crystal & space group & method & result & experiment \\
\hline
ordered Cs$_{0.5}$Rb$_{0.5}$InI$_{3}$ & Fm$\bar{3}$m, #225 & r2SCAN+rVV10 & theoretical density 4.58 g/cm³; E$_{hull}$ (compound itself excluded from the hull) 43 meV per atom; cohesive energy (E$_{coh}$) 2.60 eV/atom; N(E$_{F}$) 0.22 per eV per atom & - \\
beta-TiCl$_{3}$ & P6$_{3}$/mcm, #193 & r2SCAN+rVV10 & magnetic energy difference ΔE = E$_{other}$ − E$_{FM}$ (lowest-energy other order) -32 meV per magnetic atom & - \\
SrCoN & Pbcm, #57 & r2SCAN meta-GGA & maximum local moment m$_{max}$ 1.41 μB; magnetic polarization J 0.00 T; magnetic energy difference ΔE = E$_{other}$ − E$_{FM}$ (lowest-energy other order) -173 meV per magnetic atom & - \\
Cs2SiF6 & Fm-3m & r2SCAN meta-GGA & volume 19.5 Å^3/atom & volume = 19.52 Å³/atom (diffraction) \\
Rb$_{3}$Co$_{2}$O$_{5}$ & Ama2, #40 & r2SCAN+U & calculated bandgap energy 1.44 eV & - \\
NaTiF$_{4}$ & Fdd2, #43 & r2SCAN+U & calculated smallest valence-to-conduction band separation at the same k-point 1.87 eV & - \\
CrTiO3 & R3c & r2SCAN+rVV10 & maximum local moment m$_{max}$ 2.19 μB; magnetic polarization J 0.47 T; Fermi-level spin polarization magnitude 100 %; magnetic energy difference ΔE = E$_{other}$ − E$_{FM}$ (lowest-energy other order) 69 meV per magnetic atom & - \\
KSbS$_{2}$ & C2/c, #15 & r2SCAN+rVV10 & theoretical density 3.26 g/cm³; E$_{hull}$ (compound itself excluded from the hull) -24 meV per atom; cohesive energy (E$_{coh}$) 3.34 eV/atom & density = 3.19 g/cm³ (direct density measurement) \\